Task: estimate the GW (G0W0 from HSE06) result for BaSn2O3 (C2/c, no. 15) (under 2 GPa pressure).
Answer: calculated minimum direct energy gap 2.796 eV and median optical excitation energy 6.303 eV

Q: What does DD-RSH-CAM give for Ga2SSeTe (Cm, no. 8)?
A: The calculated minimum direct energy gap is 1.791 eV.

Q: What does r2SCAN+rVV10 give for CI2Se4 (Pna21, no. 33) (lattice parameters set to CBr2Se4 values)?
A: The calculated minimum direct energy gap is 1.762 eV.

Q: What does GW (G0W0 from PBE) give for ZrMoWO8 (Cm) (at 3 GPa)?
A: The calculated minimum direct energy gap is 4.733 eV.

Q: What does HSE give for HfZr3TiO10 (R3m, no. 160)?
A: The calculated minimum direct energy gap is 3.689 eV.

Q: What does mBJ give for K2HgSiTe4 (I-42m, no. 121) (uniaxially strained by +1.5% along [001])?
A: The calculated minimum direct energy gap is 1.465 eV.

Task: estimate the HSE result for Hf3Si5C8 (P3m1, no. 156).
Answer: calculated minimum direct energy gap 1.957 eV

Task: estimate the PBE0 result for Mg2CuAlS4 (I-42m, no. 121).
Answer: calculated minimum direct energy gap 4.186 eV

Q: What does r²SCAN give for Ca2HfGeO6 (I4/m, no. 87)?
A: The calculated minimum direct energy gap is 5.000 eV.

Q: What does HSE give for K3BBi2 (C2/c)?
A: The calculated minimum direct energy gap is 1.645 eV and the hole effective mass mh* harmonically averaged over directions is 0.543 m0.

Q: What does HSE06@PBE give for SiP2O7 (P63/m, no. 176) (+2% (0001) biaxial strain, out-of-plane dimension fixed)?
A: The calculated minimum direct energy gap is 7.869 eV.

Task: estimate the GGA-PBEsol result for Rb8AgAuBr6 (Immm).
Answer: calculated minimum direct energy gap 2.349 eV

Task: estimate the SCAN result for HgZnO2 (R-3m, no. 166) (biaxially strained by -1.6% in the (10-10) plane) (remark: doubtful: a label or description may not fit the structure that was computed).
Answer: calculated minimum direct energy gap 1.344 eV

Task: estimate the QSGW result for LaF3 (P63/mmc) (+2% uniaxial strain along [0001]).
Answer: calculated minimum direct energy gap 12.80 eV and median optical excitation energy 18.42 eV
Measurements on unstrained LaF3 (P-3c1) find an optical gap of 10.1 eV (295 K, synchrotron VUV absorption edge).

Task: estimate the GGA-PBEsol result for Ga2GeO5 (Pnnm, no. 58) (under 20 GPa pressure).
Answer: calculated minimum direct energy gap 3.132 eV

Q: What does HLE16 give for BaBiCuS3 (Cmcm, no. 63)?
A: The calculated minimum direct energy gap is 2.111 eV.